Simulation summary

Task: estimate the PBEsol result for a substitutional As impurity at the Te site in a sheet of TlGaSeTe (with 11.1% arsenic).
Answer: geometric thickness (center to center of the outermost atoms) 5.309 Å, average distance from the impurity site to the 3 nearest atoms 2.638 Å and ΔA_atom/A_atom -2.361 %

Q: What does HSE06@PBE give for the K3Na2Cl5(0 1 0) surface (Immm) (12.1 Å thick)?
A: The computed energy band gap is 6.25 eV.

Task: estimate the PBE result for ScNbGa2 (P4/mmm) (remark: doubtful: it includes the strain energy of another functional's geometry).
Answer: ΔHf -0.38 eV per atom

Task: estimate the LAK result for a substitutional Hf impurity at the Ti site (15-fold site) in Ti7Nb3Si6 (P-62m) (1-in-14 replacement).
Answer: DOS within ~0.4 eV of EF 0.717 states/eV per atom

Task: estimate the LDA result for Mn3Fe (Pm-3m).
Answer: ΔHf -0.05 eV per atom

Task: estimate the LDA result for spinel cadmium aluminate (Fd-3m) (remark: doubtful: it includes the strain energy of another functional's geometry).
Answer: ΔHf -2.73 eV per atom
In the lab, it shows a formation enthalpy of -1917 kJ/mol (298 K, Kubaschewski's thermochemical tables).

Task: estimate the LDA result for the (100) surface of InGa4As5 (Imm2) (8.3 Å film).
Answer: conduction band minimum below the vacuum level 4.05 eV

Task: estimate the PBE result for a neutral O-site vacancy (next to 6 Mg) in Mg5ZnO6 (C2/m) (supercell of 24 atoms).
Answer: mean outward relaxation of the nearest neighbours around the defect 0.013 Å and largest displacement of a host atom 0.017 Å